How well do first-principles methods describe La2CCl (R-3m)?

Lattice constant c: calculated: r2SCAN 21.94 Å; PBEsol 21.59 Å | lab: 21.691 Å (diffraction)
Volume: calculated: r²SCAN+rVV10 23.32 Å³/atom; HSE03+SOC 23.58 Å³/atom; PBE 23.78 Å³/atom; the RPA on the volume (on r²SCAN's orbitals) 23.27 Å³/atom; MACE-MPA-0 (machine-learned potential) 23.69 Å³/atom; r2SCAN 23.68 Å³/atom; AM05 22.86 Å³/atom; PBEsol 22.66 Å³/atom; HSE06 23.56 Å³/atom; SevenNet-l3i5 (machine-learned potential) 23.68 Å³/atom; LAK 24.49 Å³/atom; BEEF-vdW 24 Å³/atom | lab: 23.54 Å³/atom (diffraction)
Lattice constant a: calculated: r2SCAN 3.867 Å; PBEsol 3.813 Å | lab: 3.878 Å (diffraction)